Crystal & Symmetry & Case & Theory & Remark & Result & experiment \\
\hline
Gd2Ni8SiGe & Immm, #71 & - & PBEsol+SOC & - & electronic density of states near the Fermi level (within about 0.4 eV) 0.643 states/eV per atom; largest local magnetic moment (spin contribution) 6.753 Bohr magnetons; largest orbital moment magnitude on any atom 0.041 Bohr magnetons & - \\
LiNbO3-type magnesium metatitanate & R3c, #161 & Ce substitutional on Ti (Ce(Ti)), on 1 of 14 sublattice sites & HISS & - & calculated largest gap near EF 5.285 eV; calculated HOMO-LUMO energy gap ΔEHL 5.285 eV & undoped MgTiO3 (R-3): band gap 3.7 eV (298 K) \\
Ti5VRh6(001) & Immm, #71 & d_slab = 12.1 Å & hybrid DFT (HSE06) & - & electronic density of states near the Fermi level (within about 0.2 eV) 0.469 states/eV per atom & - \\
Ag8Sb & I4/mmm & (100) surface, 4.3 Å film & DFT (r2SCAN) & - & average nearest-neighbour interatomic distance 2.794 Å; film thickness (nucleus to nucleus) 2.770 Å; minimum nearest-neighbour distance 2.753 Å & - \\
Ni3Au2CuSn6(11-20) & P-31m, #162 & d_slab = 10.6 Å & DFT (r2SCAN) & - & work function φ 4.48 eV & - \\
NaH3ZnO3 & P4_2bc, #106 & - & hybrid DFT (HSE06) & - & lattice parameter a 10.79 Å; c 5.409 Å; ρ 2.940 g/cc; average nearest-neighbour interatomic distance 1.266 Å; minimum nearest-neighbour distance 0.966 Å & a = 10.831, c = 5.33 Å (X-ray structure analysis) \\
Mo2VS3Se3 & Cm & sheet, 1 layer & rev-vdW-DF2 & doubtful & work function φ 5.64 eV & - \\
Sr2MgPt2Sn3(010) & Cm, #8 & d_slab = 6.6 Å & hybrid DFT (HSE06) & - & work function φ 3.66 eV & - \\